Simulation summary

GeSi3O8 (space group P3m1)
functional: RPBE
remark: doubtful: it includes the strain energy of another functional's geometry
formation energy: -2.33 eV per atom

cubic perovskite cesium magnesium fluoride
functional: r²SCAN+D3(BJ)-ATM
remark: without LO-TO splitting
highest zone-center phonon: 311 cm⁻¹

SnHfZn2N4 (space group Pc)
functional: PET-MAD-S 1.6 (machine-learned potential)
volume: 13.4 Å³ per atom

nickel oxide (NiO) (space group R-3m)
functional: rSCAN
calculated band gap: 2.23 eV
lab value: band gap = 4.0 eV (powder, O K-edge x-ray emission and absorption)

GaScMgO4 (space group R3m), uniaxial [0001] strain of +1.5%
functional: DFT-LDA
electron effective mass: 0.41 electron masses

LiNbO3-type magnesium metasilicate, uniaxial [0001] strain of -1.5%
functional: rigid-ion Morse (force field)
energy relative to the unstrained cell: 1.887 meV/atom
uniaxial stress, positive in tension: -4.516 GPa

Ta3Ag3Sn2 (space group P4mm)
functional: PET-OMat-S (machine-learned potential)
remark: without LO-TO splitting
highest zone-center phonon: 163 cm⁻¹

TiSnBa2O6 (space group P4/mmm)
functional: DFT (PBE)
lattice constant a: 5.803 Å
lattice constant c: 4.126 Å
density: 6.421 g/cm³
mean distance to the nearest neighbour: 2.197 Å
shortest distance from O to its first shell of neighbours: 1.995 Å
longest distance from O to its first shell of neighbours: 2.108 Å

wurtzite aluminum nitride (space group P6_3mc)
functional: PW91
mean electronic relative permittivity: 4.520
long-wavelength refractive index (mean over directions): 2.126
birefringence (extraordinary less ordinary index): 0.049
lab value: electronic permittivity = 4.6, refractive index = 2.1 (infrared)

Cu7InO4 (space group C2/m)
functional: DFT (r2SCAN)
hole mass (harmonic mean over directions): 1.504 m_e

cesium thallium trichloride (CsTlCl3) (space group Fm-3m), uniaxial [111] strain of -2%
functional: DFT (PBE)
calculated smallest direct gap: 1.554 eV

ScInO3 (space group P6_3/mmc)
functional: DFT (PBE)
calculated band gap: 2.42 eV

GaAlCaSe4 (space group I-4)
functional: DFT (r2SCAN)
hole mass (harmonic mean over directions): 0.863 m_e

boron nitride (BN), two-dimensional (2D) nanosheet
functional: PBE+D3
ionization energy: 5.82 eV

cubic barium zirconate (space group Pm-3m), +0.8% (110) biaxial strain
functional: CHGNet 0.3.0 (machine-learned potential)
energy relative to the unstrained cell: 1.532 meV/atom
mean in-plane stress, positive in tension: 1.964 GPa

Ba-122 (Ba122), +3% (001) biaxial strain
functional: DFT (PBEsol)
volume: 19.2 Å³ per atom
lab value: unstrained BaFe2As2 (I4/mmm): volume = 20.43 Å³/atom (293 K, diffraction)

In2Sc3Y2N7 (space group R3m)
functional: DFT (PBEsol)
lattice constant a: 3.297 Å
lattice constant c: 55.57 Å
density: 6.097 g/cm³
mean distance to the nearest neighbour: 2.294 Å
shortest distance from In to its first shell of neighbours: 2.325 Å
longest distance from In to its first shell of neighbours: 2.341 Å

lead metastannate (PbSnO3) (space group Pm-3m), keeping the PbTiO3 lattice
functional: hybrid DFT (HSE06)
calculated smallest direct gap: 4.102 eV
lab value: unstrained PbSnO3 (Fd-3m): band gap = 2.8 eV (powder, UV-vis diffuse reflectance)

HgCdSSe (space group P3m1)
functional: PBE0
calculated smallest direct gap: 1.232 eV

Li4Pt (space group Im-3m)
functional: DFT (PBEsol)
formation energy: -0.15 eV per atom

PtNi (space group R-3m)
functional: DFT (PBEsol)
formation energy: -0.05 eV per atom
lab value: PtNi (P4/mmm): formation enthalpy = -19 kJ/mol (298 K, calorimetry)

MoW3S4Te4 (space group P3m1), (0001) plane strained biaxially by +2%, remaining dimensions unchanged
functional: rev-vdW-DF2
mean in-plane stress, positive in tension: 3.889 GPa

AlInPSb (space group P-4m2), uniaxial [100] strain of -3%
functional: DFT (PBEsol)
lowest optical phonon at the zone centre (negative if imaginary): 41.80 cm⁻¹

TiO2 (space group P3221), +2.4% biaxial strain in the (0001) plane
functional: DFT (PBE)
strain normal to the (0001) plane: -3.196 %

cobalt antimony sulfide (CoSbS) (space group P2_13), uniaxial [001] strain of -1.5%
functional: PET-OMAD-S (machine-learned potential)
energy relative to the unstrained cell: 2.823 meV/atom
uniaxial stress, positive in tension: -3.807 GPa

strontium lanthanum aluminate (SrLaAlO4) (space group I4mm)
functional: DFT (PBEsol)
volume: 12.5 Å³ per atom

cubic BaTiO3 (space group Pm-3m), +1% uniaxial strain along [110], other dimensions held
functional: GLLB-SC
remark: doubtful
hole mass (harmonic mean over directions): 1.326 m_e

manganese niobate (MnNb2O6) (space group P4_2/mnm)
functional: LDA+U
magnetic moment: 0.56 μB per atom

WMo3S8 (space group Pmm2)
functional: DFT-LDA
hole mass (harmonic mean over directions): 0.695 m_e

gallium oxide (Ga2O3) (space group Pbcn)
functional: DFT (PBEsol)
volume: 9.5 Å³ per atom
lab value: Ga2O3 (C2/m): volume = 10.44 Å³/atom (273 K, diffraction)

NiCoMnGe (space group F-43m)
functional: rVV10
formation energy: -0.12 eV per atom

CrKSi3O8 (space group P-1)
functional: DFT (r2SCAN)
magnetic moment: 0.23 μB per atom